Computed values

optB88-vdW predicts that sodium indate in R-3m, rhombohedral (remark: doubtful) has a hole effective mass (harmonic mean over directions) of 1.603 m_0.

DFT-PBEsol gives zincblende aluminium phosphide (+2% isotropic strain within the (001) plane) a modulus of rigidity (Hill average) of 45.59 GPa, a VRH Young's modulus of 115.0 GPa, an energy difference ΔE with respect to the unstrained lattice of 6.151 meV/atom, an average in-plane normal stress (+ tensile, − compressive) of 2.372 GPa and a ν (Hill average) of 0.261.

DFT-PBEsol gives ordered Mg0.75Hg0.25Se in P-43m, cubic a formation energy per atom of -0.95 eV/atom.

DFT-PBEsol gives WMoC in I-4m2, tetragonal an a of 4.270 Å, a c-axis lattice parameter of 7.985 Å, a mass density of 13.32 g cm⁻³ and a mean nearest-neighbour distance of 2.068 Å.

DFT (LDA) predicts that titanium monophosphide in P63/mmc, hexagonal has a mean atomic volume of 14.7 A^3/atom.

r2SCAN0 predicts that beta-cuprous chloride has a calculated bandgap energy of 3.45 eV. In the lab, CuCl (F-43m) shows a band gap of 3.35 eV (298 K, direct).

DFT-PBEsol predicts that YLu3Ni4Sb4 in P-43m, cubic has a formation energy per atom of -0.91 eV/atom.

HSE06@PBE gives α-GeTe in R3m a calculated bandgap energy of 0.76 eV. When it is measured, the optical gap is 0.5 eV.

DFT-PBE gives zinc silicon nitride in R3m, rhombohedral a mean atomic volume of 10.8 A^3/atom.

PET-OMat-S (machine-learned potential) gives CaCN2 in R-3m (at 2 GPa) a mean atomic volume of 14.5 A^3/atom. As measured, CaCN2 (R-3m) at ambient pressure has a volume of 14.54 Å³/atom (diffraction).

DFT (LDA) predicts that defect chalcopyrite mercury gallium telluride has a calculated bandgap energy of 0.72 eV.

rVV10 predicts that tetragonal zirconium dioxide (+2% isotropic strain within the (001) plane) has a mean atomic volume of 12.0 A^3/atom. In experiments on unstrained ZrO2 (P42/nmc), the volume is 11.13 Å³/atom (diffraction).